Computed values

formula & space group & case & theory & remark & result & observed \\
\hline
zinc-blende ZnS & F-43m & - & GW (G0W0@PBEsol) & - & calculated smallest direct gap 3.380 eV & band gap 3.6 eV (β, 0 K) \\
zircon (O4SiZr) & - & - & PBE0@PBE & - & calculated smallest direct gap 7.974 eV & - \\
ordered Sc0.5Ga0.5N & P3m1, No. 156 & +2% (0001) biaxial strain, out-of-plane dimension fixed & MACE-MPA-0 (machine-learned potential) & - & energy relative to the unstrained cell 7.611 meV/atom; mean in-plane stress, positive in tension 4.538 GPa & - \\
rock-salt FK & - & - & PBE & without LO-TO splitting & highest zone-center phonon frequency 168 cm-1 & highest zone-centre phonon 185.8 cm⁻¹ \\
TaW7 & P-4m2, No. 115 & - & PBEsol & - & density of states within about 0.2 eV of the Fermi level 0.430 states/eV per atom; shear modulus (Hill average) 131.7 GPa; Young's modulus (Hill average) 345.1 GPa; elastic constant C11 603.0 GPa; elastic constant C12 159.1 GPa; elastic constant C13 155.7 GPa & - \\
InNaO2 & R-3m, No. 166 & - & TPSS & - & volume 16 Å³/atom & - \\
2H-CuInO2 & - & at 2 gigapascals & PBEsol & - & lattice constant a 3.287 Å; lattice constant c 11.53 Å; density 6.479 g/cm³; mean distance to the nearest neighbour 1.908 Å; shortest distance from Cu to its first shell of neighbours 1.819 Å; longest distance from Cu to its first shell of neighbours 1.819 Å & - \\
MgO4Sr3 & Pm-3m, No. 221 & - & GW (G0W0@PBEsol) & - & calculated band gap 3.6 eV & - \\
rhombohedral GeTe & - & +2% isotropic strain within the (0001) plane & r2SCAN & - & lattice constant a 4.271 Å; lattice constant c 10.81 Å; density 5.842 g/cm³; mean distance to the nearest neighbour 2.844 Å; shortest distance from Te to its first shell of neighbours 2.844 Å; longest distance from Te to its first shell of neighbours 3.295 Å & unstrained GeTe (R3m): density 6.14 g/cm³; unstrained GeTe (rhombohedral, R3m): a = 4.156, c = 10.663 Å (hexagonal axes) \\
antifluorite Na2Se & Fm-3m, No. 225 & - & PW91 & - & volume 27 Å³/atom & volume 26.31 Å³/atom (diffraction) \\
As2SrZn2 & P-3m1, No. 164 & - & PW91 & - & calculated band gap 0.3 eV & - \\
ordered SrTe0.25Se0.75 & Pm-3m, No. 221 & - & PBEsol & - & mean electron effective mass 0.36 m_e & - \\
AlN3Sc2 & P-3m1, No. 164 & +3% isotropic strain within the (10-10) plane & PBEsol & - & lowest optical phonon at the zone centre (negative if imaginary) 145.1 cm⁻¹; mean lattice thermal conductivity at 300 K 11.04 W/(m K); lattice thermal conductivity across the c axis at 300 K 11.47 W/(m K); lattice thermal conductivity along the c axis at 300 K 10.19 W/(m K); mean lattice thermal conductivity at 300 K with a single isotope of each element 11.05 W/(m K) & - \\
CaPd2As2 & I4/mmm & - & PBEsol & - & calculated band gap 0.0 eV & band gap 0 eV (ThCr2Si2 type, collapsed tetragonal, a metal, no gap) \\
RbTlO2 & R-3m & - & PBEsol & - & shear modulus (Hill average) 29.60 GPa; Young's modulus (Hill average) 79.13 GPa; elastic constant C11 126.0 GPa; elastic constant C12 78.44 GPa; elastic constant C13 46.58 GPa & - \\
B2 AuMg & - & -2.4% strain applied along the [001] axis & PBE & - & resistivity times mean free path, ρλ (in the basal plane) 8.663 10⁻¹⁶ Ω m²; resistivity times mean free path, ρλ (along c) 8.627 10⁻¹⁶ Ω m²; energy relative to the unstrained cell 0.150 meV/atom; uniaxial stress, positive in tension -0.960 GPa & - \\